DFT results

1. chalcopyrite silver aluminum telluride: LAK calculated widest band gap in the vicinity of the Fermi level 1.891 eV, calculated energy gap between occupied and unoccupied states 1.891 eV; vs observed: band gap = 2.27 eV (300 K, room-temperature measurement quoted from Tell et al.)
2. SiGe (R-3m): mBJ calculated widest band gap in the vicinity of the Fermi level 1.102 eV, calculated energy gap between occupied and unoccupied states 1.102 eV; vs observed: Si0.5Ge0.5 (alloy, amorphous): optical gap = 1.45 eV (film, hydrogenated a-Si,Ge:H, about 50 at.% Ge, glow discharge, Tauc plot)
3. cubic TiSiO4 (titanium orthosilicate) (#216), bismuth dopant on a titanium site, substitution level 1/4: revPBE calculated widest band gap in the vicinity of the Fermi level 2.841 eV, calculated energy gap between occupied and unoccupied states 0.486 eV
4. trigonal ordered In0.5Ga0.5N (#156), neutral indium-on-gallium antisite, 36 atoms/cell: DFT (PBE) calculated widest band gap in the vicinity of the Fermi level 0.457 eV, calculated energy gap between occupied and unoccupied states 0.457 eV; vs observed: In0.5Ga0.5N (alloy, wurtzite, P63mc): band gap = 1.75 eV (film, 295 K, optical absorption)
5. monoclinic ordered Mg0.25Cd0.5Zn0.25S (#6), chlorine dopant on a sulfur site (next to 1 Cd, 2 Mg and 1 Zn), doped with 12.5% Cl, biaxially strained by -1.2% in the (001) plane ({10-10} in parent hexagonal indices): DFT (PBE) calculated widest band gap in the vicinity of the Fermi level 1.311 eV, calculated energy gap between occupied and unoccupied states 0.000 eV
6. Al2PSb (P3m1): DFT-LDA calculated widest band gap in the vicinity of the Fermi level 0.203 eV, calculated energy gap between occupied and unoccupied states 0.203 eV
7. monoclinic KH2N (#11), neutral interstitial nitrogen, 32 atoms/cell: DFT (PBE) calculated widest band gap in the vicinity of the Fermi level 1.166 eV, calculated energy gap between occupied and unoccupied states 1.166 eV
8. SiSSe (P1), P substituting for Se (site 1 of 4), 8.33% P: HSE06@PBE calculated widest band gap in the vicinity of the Fermi level 1.649 eV, calculated energy gap between occupied and unoccupied states 1.503 eV, total spin magnetic moment of the cell 1 μB, maximum local spin moment 0.262 μB
9. orthorhombic LiC (#71): hybrid DFT (HSE06) calculated widest band gap in the vicinity of the Fermi level 4.737 eV, calculated energy gap between occupied and unoccupied states 4.737 eV
10. Ga3AlP4 (Pmm2), neutral Ga vacancy (site 2 of 2), 32-atom cell: DFT (PBEsol) (remark: doubtful: the moment doesn't fit the electron count, so bands are partly filled on this k-mesh) calculated widest band gap in the vicinity of the Fermi level 1.154 eV, calculated energy gap between occupied and unoccupied states 0.000 eV
11. trigonal ordered Hf0.5Zr0.5S2 (#164), neutral oxygen interstitial defect, 36 atoms/cell: PBE+D3(BJ) calculated widest band gap in the vicinity of the Fermi level 0.528 eV, calculated energy gap between occupied and unoccupied states 0.528 eV
12. orthorhombic PbFCl (#59), ε_biaxial = -2%, strain plane (100): HSEsol calculated widest band gap in the vicinity of the Fermi level 4.421 eV, calculated energy gap between occupied and unoccupied states 4.421 eV; vs observed: unstrained PbFCl (P4/nmm): band gap = 5.2 eV (single crystal, reflection spectroscopy)